compound, space group, case, method, remark, result, lab value
CuGaW2O8, P2, -, GGA-PBEsol, -, polycrystalline shear modulus in the Voigt-Reuss-Hill approximation 67.63 GPa; E_Hill 179.8 GPa, -
GeZr2NbO8, P-4m2, on the lattice of HfZr2NbO8, GGA-PBEsol, doubtful, DOS within ~0.4 eV of E_F 0.208 states/eV per atom, -
V2SbTe2, P63/mmc, on the lattice of Ni2SbTe2, DFT-LDA, -, magnetic moment 0.23 Bohr magnetons per atom, -
CsH2SbO4, P21, -, PBE+D3, doubtful, hole effective mass (harmonic mean over directions) 8.258 m₀, -
ordered Sn0.25Ge0.25Si0.5O2, Pmmm, "[100], [001] shear strain component = +2.25%", SevenNet-0 (machine-learned potential), -, strain energy per atom 1.495 meV/atom; τ 2.213 GPa, -
ordered OsGe0.25Si0.75, R3, -, PET-OMat-S (machine-learned potential), -, lowest Γ-point phonon frequency excluding acoustic modes (imaginary reported as negative) 118.8 cm⁻¹, -
TiCuBaO4, I4mm, pressure: 8 GPa, GGA-PBEsol, doubtful, DOS within ~0.2 eV of E_F 0.089 states/eV per atom, -
GeBi3SbTe7, P3m1, -, rev-vdW-DF2, -, calculated band-gap energy 0.32 eV, -
RuSi, P63/mmc, pressure: 4.5 GPa, r²SCAN, -, cell volume per atom 13.9 Å3/atom, -
ordered Al0.75Ga0.25As, R3m, -, PET-MAD-S 1.6 (machine-learned potential), -, cell volume per atom 22.9 Å3/atom, -
ordered Ta0.5Nb0.5MoAl6, Pmmm, -, GGA-PBEsol, -, formation enthalpy -0.32 eV per atom, -
Hf4CN3, R-3m, "uniaxial ε_[0001] = +3%, ε_⊥ = 0", GGA-PBE, -, calculated band-gap energy 0.00 eV, -
rock-salt ZrC, Fm-3m, pressure: 15 GPa, GGA-PBE, -, cell volume per atom 12.2 Å3/atom, "ZrC (Fm-3m) at ambient pressure: volume 12.98 Å³/atom (298 K, diffraction)"
ScCu2GaO4, P-3m1, -, GGA-PBEsol, doubtful, hole effective mass (harmonic mean over directions) 1.372 m₀, -
cadmoselite (CdSe), -, -, PBE+D3(BJ), -, polycrystalline shear modulus in the Voigt-Reuss-Hill approximation 13.26 GPa; E_Hill 36.58 GPa; C11 68.49 GPa; C12 43.93 GPa; C13 36.96 GPa; C33 79.92 GPa, "shear modulus 15.3 GPa, Young's modulus 50 GPa, C11 70.46 GPa (hexagonal, single crystal, 298 K), C12 45.16 GPa (hexagonal, single crystal, 298 K), C13 39.3 GPa (hexagonal, point group 6mm, single crystal), C33 83.6 GPa (hexagonal, single crystal, constant electric field)"
ordered CdS0.5Te0.5, P3m1, -, DFT-LDA, -, calculated band-gap energy 0.00 eV, -
Sn2Fe3Mn3, P-6m2, -, SevenNet-l3i5 (machine-learned potential), -, B_0 162 GPa, -
PdHfTe2S2, P2/m, -, LAK, -, DOS within ~0.2 eV of E_F 0.210 states/eV per atom, -
PtSe2, -, "sheet, +2.4% uniaxial strain in its plane, at right angles to a shortest lattice vector", HSE, -, calculated lowest direct bandgap 2.058 eV, -
OsPAs, Pmn21, pressure: 8 GPa, MACE-MPA-0 (machine-learned potential), -, cell volume per atom 15.4 Å3/atom, -
Ti2V2Si3Pd, Pm, uniaxial strain ∥ [001]: +1%, r²SCAN, -, DOS within ~0.2 eV of E_F 0.681 states/eV per atom; strain energy per atom 0.556 meV/atom; uniaxial stress (tension positive) 1.335 GPa, -
Cs2ScTlCl6, Fm-3m, "+1.6% biaxial strain in the (001) plane, other dimensions held", GGA-PBEsol, -, electron effective mass 1.61 m₀, -
ZnAgLa2Sb4, P-4m2, -, PET-OMAD-S (machine-learned potential), -, polycrystalline shear modulus in the Voigt-Reuss-Hill approximation 26.67 GPa; E_Hill 70.13 GPa; C11 101.9 GPa; C12 53.06 GPa; C13 47.20 GPa; C33 76.70 GPa, -
Al2Ga3InN6, Cm, "uniaxial ε_[010] = +2%, ε_⊥ = 0", GGA-PBEsol, -, electron effective mass 0.18 m₀, -
Nb2WV2C5, R-3m, +1% equibiaxial strain in (0001), GGA-PBEsol, -, DOS within ~0.2 eV of E_F 0.515 states/eV per atom; strain energy per atom 3.301 meV/atom; mean in-plane stress (negative in compression) 5.500 GPa, -
orthorhombic tridymite (SiO2), C2221, uniaxial strain ∥ [010]: -3%, GGA-PBE, -, strain energy per atom 2.794 meV/atom; uniaxial stress (tension positive) -1.783 GPa, -
Pb3AgLa5, P63/mcm, +0.8% equibiaxial strain in (10-10), GGA-PBE, -, cell volume per atom 33.1 Å3/atom, -
ReO3-type WO3, -, -1% equibiaxial strain in (110), GGA-PBE, -, strain energy per atom 3.886 meV/atom; mean in-plane stress (negative in compression) -4.590 GPa, -
Co2Na2SO6, P-1, -, PBE+U, -, magnetic moment 0.00 Bohr magnetons per atom, -
NbW2S5Se, -, two-dimensional (2D) nanosheet, GGA-PBE, -, mean nearest-neighbour (NN) spacing 2.436 Å; out-of-plane distance between the outermost atoms 3.296 Å; unit-cell edge length a 3.274 Å; lattice parameter b 17.02 Å; average nearest-neighbor distance at the 6-coordinate Nb site 2.490 Å, -
Li5In3O4, Pm, -, GGA-PBE, -, formation enthalpy -1.25 eV per atom, -
ordered Ta0.5Nb0.5S2, P-6m2, +1.6% equibiaxial strain in (0001), rVV10, -, cell volume per atom 20.2 Å3/atom, -